First-principles data

Formula & Space group & System & Functional & Volume [Å³/atom] & measured \\
\hline
orthorhombic Ru2TiW & Cmcm & - & HSE & 14.4 & - \\
trigonal HfNb2Se6 & P-31m & - & SCAN+rVV10 & 22.9 & - \\
trigonal Al3AsBi3Ga & P3m1 & - & HSE & 29.7 & - \\
tetragonal Hf4RhZn & P4/mmm & - & HSE & 19.3 & - \\
tetragonal Cu4W & I4/mmm & - & r²SCAN & 12.4 & - \\
ZnAu & R-3m & 4 + 4 superlattice & PET-OMat-S (machine-learned potential) & 16.7 & ZnAu (Pm-3m): volume = 15.48 Å³/atom (diffraction) \\
Rh5Cd & P4/mmm & -1.2% uniaxial strain along [110] & GGA-PBEsol & 14.2 & - \\
tetragonal Mg2Na2PSb & P4mm & - & AM05 & 24.4 & - \\
monoclinic CdHgMg2Te6Zn2 & P2 & - & HSE & 29.1 & - \\
tetragonal Ru2VZr & P4/mmm & - & r²SCAN & 15.4 & - \\
cubic Al2RuTi & F-43m & -1.2% isotropic strain within the (001) plane & PET-MAD-S 1.6 (machine-learned potential) & 14.3 & - \\
Ga5AlN4Sb2 & P3m1 & - & GGA-PBEsol & 15.9 & - \\
monoclinic HfSe3 (hafnium triselenide) & P2_1/m & - & HSE06+D3(BJ) & 22.0 & - \\
trigonal GePb2Sn & P3m1 & - & HSE & 35.0 & - \\
trigonal Hf2S4Se2Zr & P3m1 & - & HSE06+D3(BJ) & 21.9 & - \\
rhombohedral IrNiSn4 & R-3m & - & BEEF-vdW & 21.9 & - \\
MgV2O6 & C2/m & - & AM05 & 13.0 & volume = 11.28 Å³/atom (diffraction) \\
PbAg2Se2 & P-3m1 & - & vdW-DF-C09 & 24.3 & - \\
ilmenite-type MgGeO3 & R-3 & -1.5% biaxial strain in the (10-10) plane & GGA-PBEsol & 9.6 & unstrained MgGeO3 (R-3): volume = 9.67 Å³/atom (diffraction) \\
monoclinic Li2Se4SnTh & P2/m & -1% isotropic strain within the (001) plane & PET-OMat-S+D3(BJ) (machine-learned potential) & 23.4 & - \\
hexagonal Cu3Ti & P6_3/mmc & - & r²SCAN & 12.8 & - \\
Ba2CaNbO6 & C2/m & - & HISS & 15.2 & - \\
triclinic Cd2Mg3Te6Zn & P1 & - & PET-OMat-S (machine-learned potential) & 34.2 & - \\
tetragonal AuMgZr2 & P4mm & - & WC & 20.5 & - \\